HISS predicts that As2Hf6Ni (P-62m) has a volume of 19 Å³/atom.
r²SCAN gives AgInMgTe3 (Cm) a volume of 34 Å³/atom.
MACE-MPA-0 (machine-learned potential) gives YScTa2O8 (I-4) a volume of 12 Å³/atom.
PET-OMat-S (machine-learned potential) predicts that CoCu5Ni6 (Immm) has a volume of 11 Å³/atom.
SCAN gives GeMnZr (I4/mmm) (remark: doubtful) a volume of 16 Å³/atom.
HSE06 predicts that NbO5Ta (Cm) has a volume of 18 Å³/atom.
MACE-MPA-0 (machine-learned potential) gives SnGe2SSe2 (Imm2) a volume of 24 Å³/atom.
HSE06+D3 gives C2H8MgN2O4S2 (P21/c) (at 8 GPa) a volume of 9 Å³/atom.
PBEsol predicts that Be4Pb3S3Te4 (R3m) has a volume of 25 Å³/atom.
r²SCAN+D3(BJ) predicts that C2HgN2O2 (Cmce) (at 4.5 GPa) has a volume of 13 Å³/atom.
WC predicts that GeH6Zn (R-3) has a volume of 10 Å³/atom.
In the lab, In2S3 (R-3c) shows a volume of 21.83 Å³/atom (diffraction). r²SCAN gives In2S3 (Cm) a volume of 29 Å³/atom.
r²SCAN+SOC predicts that HfNbSnTi (P4mm) has a volume of 19 Å³/atom.
When GaInO3 (P63/mmc) is measured, the volume is 11.42 Å³/atom (diffraction). r²SCAN gives GaInO3 (C2/c) a volume of 12 Å³/atom.
r²SCAN+D3(BJ) predicts that gold(II) fluoride (Cmce) has a volume of 15 Å³/atom.
PET-OMat-S (machine-learned potential) predicts that Al4Hf5 (P63/mcm) has a volume of 19 Å³/atom.
r²SCAN predicts that CGe6Si6Ta (Cm) has a volume of 20 Å³/atom.
SOGGA11 predicts that AgIn2Ni3Zr2 (P-4m2) has a volume of 18 Å³/atom.
In experiments on unstrained WB (I41/amd), the volume is 10.27 Å³/atom (diffraction). PET-OMat-S (machine-learned potential) predicts that alpha-WB (I41/amd) (+0.5% biaxial strain in the (110) plane) has a volume of 11 Å³/atom.
rev-vdW-DF2 gives In2AlGa3Se6 (P-1) (P-1 order with 40% unlike pairs) a volume of 26 Å³/atom.
PBEsol gives BGa3N2P2 (P3m1) (at 3 GPa) a volume of 14 Å³/atom.
SOGGA predicts that LaLu2Co2B2O3 (I4/mmm) has a volume of 12 Å³/atom.
PET-OMat-S+D3(BJ) (machine-learned potential) gives HfS8Sn2Zr (P2/m) a volume of 22 Å³/atom.
WC predicts that AgCu3 (Pmm2) has a volume of 13 Å³/atom.
Experiment gives unstrained C4HN5 (P21/c) a volume of 12.52 Å³/atom (110 K, diffraction). PET-OMAD-S+D3(BJ) (machine-learned potential) predicts that C4HN5 (P21/c) (+0.5% uniaxial strain along [100]) has a volume of 12 Å³/atom.
MACE-MPA-0 (machine-learned potential) predicts that Al7As2Sb5 (R3m) has a volume of 28 Å³/atom.
rVV10 gives C10H6Cl6N2O2 (P-1) a volume of 13 Å³/atom.
r²SCAN+rVV10 predicts that Fe4Hf3In (R-3m) has a volume of 15 Å³/atom.
HSE06 gives AlGaLa4Ru4 (C2) (+1.2% biaxial strain in the (100) plane) a volume of 22 Å³/atom.
HSE06+D3(BJ) predicts that MoS3SeTi (R3m) has a volume of 18 Å³/atom.
When unstrained Ti2N (I41/amd) is measured, the volume is 12.58 Å³/atom (diffraction). GFN1-xTB (tight binding) predicts that delta′-dititanium nitride (+1.5% biaxial strain in the (110) plane) has a volume of 12 Å³/atom.
PET-OMAD-S (machine-learned potential) predicts that Cu4Zn3 (Immm) (at 2.5 GPa) has a volume of 12 Å³/atom.